DFT results

At the DFT (PBE) level, Cu2FeSnS4 (Fmm2) (remark: doubtful: it includes the strain energy of another functional's geometry) shows a formation energy of -0.33 eV atom⁻¹. In the lab, Cu2FeSnS4 (I-42m) shows a formation enthalpy of -417.3 kJ/mol (298.15 K, calorimetry of reaction from binary sulfides).
According to DFT (PBE), Cd6S3Se2Te (P31m) has a directionally averaged hole effective mass (harmonic mean) of 0.212 m_0, an arithmetic mean of the Voigt and Reuss shear moduli of 15.16 GPa, an aggregate Young's modulus Y (VRH) of 41.03 GPa, an elastic stiffness c11 of 67.99 GPa and an elastic stiffness c12 of 38.24 GPa.
At the DFT (PBE) level, Ta2Nb2VN5 (C2/m) (at 3 GPa) shows an average volume per atom of 10.5 A^3/atom.
According to MACE-MPA-0 (machine-learned potential), Sr3TiO5 (I4/mcm) has an average volume per atom of 15.7 A^3/atom.
According to EAM (force field), TaWMo₂ (P2/m, monoclinic) (biaxial ε_∥ = +2%, (001) plane) has an average volume per atom of 16.6 A^3/atom.
According to PBE+U, KBaVO₃ (Cmce, orthorhombic) has a formation energy of -2.47 eV atom⁻¹.
At the optB88-vdW level, RuSi₂ (Fm3̄m, cubic) shows an average volume per atom of 15.5 A^3/atom.
At the r2SCAN+rVV10 level, BiLaO₃ (R3c, rhombohedral) (under an applied pressure of 5 GPa) shows an average volume per atom of 15.5 A^3/atom.
At the DFT (PBE) level, ZrOHCl (Pmm2, orthorhombic) shows an electronic DOS in a window of about ±0.2 eV centered on the Fermi energy of 0.577 states/eV per atom and an average Fermi velocity of 2.175 10⁵ m/s.
At the PBE0@PBE level, GeSi₂O₆ (C222, orthorhombic) (+2% uniaxial deformation along [010]) shows a calculated direct band gap of 7.334 eV.
At the PBEsol+D3 level, SnSi₆C₇ (R3m, rhombohedral) (-2.25% uniaxial deformation along [0001]) shows a directionally averaged hole effective mass (harmonic mean) of 0.615 m_0.
According to DFT (PBEsol), CaCu5-type LaCo₅ (P6/mmm, hexagonal) (biaxial ε_∥ = +0.8%, (112̄0) plane) has an electronic DOS in a window of about ±0.2 eV centered on the Fermi energy of 1.568 states/eV per atom, a spin polarization ratio near the Fermi energy of -79.80 %, a maximum site-projected spin moment of 1.452 μB, an energy difference ΔE with respect to the unstrained lattice of 0.617 meV per atom and a half-trace of the in-plane stress tensor (compression negative) of 1.200 GPa. Measurements on unstrained LaCo5 (P6/mmm) find an ordered moment of 1.76 μB (for Co, 293 K, time-of-flight neutron powder diffraction).